First-principles data

According to GW (G₀W₀@r²SCAN), N4WZn3 (No. 186) (start: r²SCAN) has a theoretical energy gap of 3.9 eV. Experiment gives N4WZn3 (Pmn21) a band gap of 4.0 eV (powder, diffuse reflectance).

At the HSE level, Al2InO6Sc (No. 146) shows a theoretical energy gap of 5.2 eV.

According to HSE, sodium niobium oxide (No. 2) has a theoretical energy gap of 5.2 eV. Experiment gives NaNbO3 (perovskite, Pbcm) a band gap of 3.3 eV.

At the DD-RSH-CAM level, akimotoite (magnesium metasilicate) shows a theoretical energy gap of 10.2 eV. Experiment gives MgSiO3 (enstatite, Pbca) a band gap of 8.8 eV (300 K, normal-incidence specular reflectance).